| Formula | Space group | Case | experiment | Functional | Remark | Result |
|---|---|---|---|---|---|---|
| ordered SrHf<sub>0.5</sub>Ti<sub>0.5</sub>O<sub>3</sub> | Amm2 | - | - | r2SCAN | doubtful | hole effective mass (harmonic mean over directions) 1.361 m_e |
| CsAgPb<sub>2</sub>I<sub>6</sub> | P4/mmm | - | - | mBJ | - | calculated E<sub>gap</sub> 2.1 eV |
| ordered Sn<sub>0.2</sub>Ge<sub>0.1</sub>Si<sub>0.7</sub> | Cm | -1% biaxial strain in the (010) plane | - | GLLB-SC | - | hole effective mass (harmonic mean over directions) 0.178 m_e |
| ordered MgSn<sub>0.5</sub>Ge<sub>0.5</sub>N<sub>2</sub> | Pc | +2% biaxial strain in the (001) plane | - | PBEsol | - | hole effective mass (harmonic mean over directions) 0.564 m_e; strain energy 7.592 meV atom⁻¹; average in-plane normal stress (+ tensile, − compressive) 4.873 GPa |
| Li<sub>2</sub>MgSb | P4/mmm | - | - | PET-OMAD-S (machine-learned potential) | - | ΔH<sub>f</sub> -0.4 eV per atom |
| In3GaSe3S | P3m1 | +3% biaxial strain in the (0001) plane, other dimensions held | - | PBE+D3(BJ) | - | average distance from each atom to its closest neighbor 2.618 angstrom; min. In–1NN distance 2.576 angstrom; distance from In to its farthest first-shell neighbor 2.806 angstrom |
| Ni<sub>2</sub>MgGe | Fm-3m | - | - | PBEsol | without LO-TO splitting | highest Γ-point phonon frequency 331 1/cm |
| MgTiB<sub>4</sub> | Pmmm | - | - | SevenNet-0 (machine-learned potential) | - | Hill-averaged shear modulus G<sub>H</sub> 112.5 GPa; Young's modulus (Voigt–Reuss–Hill average) 284.6 GPa |
| GaAlWO<sub>6</sub> | P-42<sub>1</sub>m | -0.5% biaxial strain in the (001) plane | - | PBE | - | strain energy 0.822 meV atom⁻¹; average in-plane normal stress (+ tensile, − compressive) -1.935 GPa |
| CuAu-I-type GaSb<sub>0.5</sub>As<sub>0.5</sub> | - | - | GaSb0.5As0.5 (alloy, F-43m): band gap 0.81 eV | HSE06 | - | calculated E<sub>gap</sub> 0.4 eV |
| Hf<sub>2</sub>TiC<sub>3</sub> | P-3m1 | - | - | PBE | - | density of states within about 0.2 eV of the Fermi energy 0.141 states/eV per atom |
| FeCoNi | I4mm | - | - | SevenNet-l3i5 (machine-learned potential) | - | ΔH<sub>f</sub> -0.1 eV per atom |
| NbN | Fm-3m | - | Poisson's ratio 0.26 (sound velocity), Debye temperature 363 K (calorimetric, heat capacity); NbN (hexagonal epsilon-NbN, P63/mmc): longitudinal speed of sound 8.77 km/s (ceramic, 300 K, ultrasonic interferometry), transverse speed of sound 4.91 km/s (ceramic, 300 K, ultrasonic interferometry) | PBEsol | - | Poisson's ratio (Hill) 0.321; longitudinal sound velocity v<sub>l</sub> (polycrystalline) 7.825 km s⁻¹; transverse wave speed c<sub>T</sub> in a polycrystalline solid 4.020 km s⁻¹; Debye temperature Θ<sub>D</sub> from the average sound velocity 612.3 K |
| HfTa | Cmmm | - | - | r2SCAN+SOC | - | density of states at the Fermi level 1.597 states/eV per atom; Fermi velocity averaged over the Fermi surface 4.050 10⁵ m/s |
| PbHgTe<sub>2</sub> | R3m | - | - | GLLB-SC | - | calculated lowest direct band-gap energy E<sub>dir</sub> 1.108 eV |
| open-framework Si (Si24) | Cmcm | - | bulk modulus 91 GPa (powder, synchrotron X-ray diffraction in a diamond anvil cell) | LDA | - | bulk elastic modulus 82 GPa |
| CuO | P63mc | - | - | TPSS | - | density of states within about 0.2 eV of the Fermi energy 1.151 states/eV per atom; Fermi velocity averaged over the Fermi surface 2.215 10⁵ m/s |
| Rb<sub>2</sub>Hf<sub>2</sub>O<sub>5</sub> | P4/mmm | - | - | SevenNet-l3i5 (machine-learned potential) | - | C<sub>44</sub> 37.94 GPa; Poisson's ratio (Hill) 0.295; longitudinal sound velocity v<sub>l</sub> (polycrystalline) 4.696 km s⁻¹; transverse wave speed c<sub>T</sub> in a polycrystalline solid 2.532 km s⁻¹; Debye temperature Θ<sub>D</sub> from the average sound velocity 328.6 K |
| MgMnSeTe | Pm | +2% uniaxial strain along [001] | - | PBEsol | - | distance from Te to its farthest first-shell neighbor 2.978 angstrom; strain averaged over the two transverse directions -0.523 % |
| In<sub>3</sub>Cu<sub>5</sub>O<sub>4</sub> | Cm | -3% biaxial strain in the (010) plane | - | PBEsol | - | strain energy 7.031 meV atom⁻¹; average in-plane normal stress (+ tensile, − compressive) -2.306 GPa |
| ordered W<sub>0.5</sub>Mo<sub>0.5</sub>SSe | Pm | +3% biaxial strain in the (001) plane, other dimensions held | W0.5Mo0.5SSe (alloy, P63/mmc): optical gap 1.74 eV (nanostructure, UV-Vis absorbance) | GFN1-xTB (tight binding) | doubtful: it relaxed to a cell whose proportions differ from the given one's by over 8% | calculated lowest direct band-gap energy E<sub>dir</sub> 1.344 eV |
| CdS | P6<sub>3</sub>mc | on the lattice of CdSe | unstrained CdS (wurtzite, P63mc): bulk modulus 62 GPa (298 K) | SevenNet-0+D3(BJ) (machine-learned potential) | - | bulk elastic modulus 30 GPa |
| FeCoNi<sub>6</sub> | P4/mmm | - | - | MEAM (force field) | - | cell volume per atom 11 Å3/atom |
| ordered Hf<sub>0.5</sub>Zr<sub>0.5</sub>O<sub>2</sub> | P2<sub>1</sub>/m | +1% uniaxial strain along [100], other dimensions held | - | PBEsol | doubtful | hole effective mass (harmonic mean over directions) 1.206 m_e |
| MgZnO2 | R-3m | -1.6% uniaxial strain along [1-100] | MgZnO2 (alloy, P63mc): band gap 4.5 eV (film) | PBEsol | - | calculated lowest direct band-gap energy E<sub>dir</sub> 2.861 eV |
| TaNb<sub>2</sub>C<sub>3</sub> | Immm | - | - | LAK | - | calculated E<sub>gap</sub> 0.0 eV |
| WMoSe4 | - | sheet, on the lattice of WMoS4 | - | LDA | - | ionization potential 5.3 eV |
| MnSnNP | P3m1 | - | - | SCAN | - | net spin moment 0.7 μB per atom |
| ZrCl4 | P2/c | at 6 GPa | ZrCl4 (Pa-3) at ambient pressure: volume 27.48 Å³/atom (diffraction) | LDA | - | cell volume per atom 21 Å3/atom |
| MoBiBr | P-6m2 | - | - | PBE+D3(BJ) | - | ΔH<sub>f</sub> 0.2 eV per atom |
| HgSnSeTe | Ima2 | at 3 GPa | - | PBE | - | unit-cell edge length a 7.134 angstrom; unit-cell edge length b 7.384 angstrom; unit-cell parameter c 8.054 angstrom; calculated density 8.233 g/cc; average distance from each atom to its closest neighbor 2.840 angstrom; min. Se–1NN distance 2.740 angstrom |
| ordered LaTa<sub>0.5</sub>Nb<sub>0.5</sub>O<sub>4</sub> | P2 | - | - | MACE-MPA-0+D3(BJ) (machine-learned potential) | - | ΔH<sub>f</sub> -3.4 eV per atom |